DFT results

GGA-PBEsol gives trigonal Al1 Ga5 In2 N8 (space group P3m1) a frequency of the lowest Γ-point optical mode (negative values denote imaginary frequencies) of 47.40 cm^-1, a direction-averaged lattice contribution to the thermal conductivity at 300 K of 56.37 W/(m K), an in-plane (⊥ c) lattice thermal conductivity at 300 K of 72.17 W/(m K), a c-axis lattice thermal conductivity at 300 K of 24.78 W/(m K) and a lattice thermal conductivity (κxx + κyy + κzz)/3 at 300 K with one isotope per element of 60.40 W/(m K).
GGA-PBEsol predicts that orthorhombic Ag1 Cu1 Ga6 Sc4 (space group Fmm2) (remark: doubtful: the cell and its end members may not have kept one structure) has a ΔH_mix relative to Sc₂CuGa₃ (Pmm2) and Sc₂AgGa₃ (Pmm2) of 3.698 meV per atom.
r²SCAN predicts that Re2N (space group P63/mmc) has a density of states within about 0.2 eV of the Fermi energy of 0.341 states/eV per atom.
r²SCAN predicts that orthorhombic Al9 Ta2 Ti1 (space group Fmmm) has a formation enthalpy of -0.40 eV atom⁻¹.
Experimentally, unstrained GeO2 (alpha-quartz type, P3221) has a = 4.987, c = 5.652 Å (300 K, diffraction). Experimentally, unstrained GeO2 (hexagonal quartz-like, P3121) has a density of 4.28 g/cm³. r²SCAN predicts that hexagonal germanium dioxide (ε_biax = +3% in the (0001) plane) has an a of 5.138 angstrom, a c-axis lattice parameter of 5.597 angstrom, a ρ of 4.074 g/cc, an average distance from each atom to its closest neighbor of 1.744 angstrom, a distance from oxygen to the closest atom in its first coordination shell of 1.744 angstrom and a largest O–ligand distance in the first coordination shell of 1.748 angstrom.
LDA gives trigonal Hg2 Pb2 Se3 Te1 (space group P3m1) a calculated electronic band gap of 0.15 eV.
LDA predicts that rhombohedral Al3 Ga1 P2 Sb2 (space group R3m) has a volume of 24.3 Å³ per atom.
GGA-PBEsol predicts that rhombohedral rhenium diboride (space group R3̄m) (+1.6% biaxial strain in (101̄0), no Poisson relaxation) has a density of states within about 0.2 eV of the Fermi energy of 0.293 states/eV per atom, a strain energy per atom of 11.53 meV per atom and a mean biaxial stress (tension positive) of 12.52 GPa.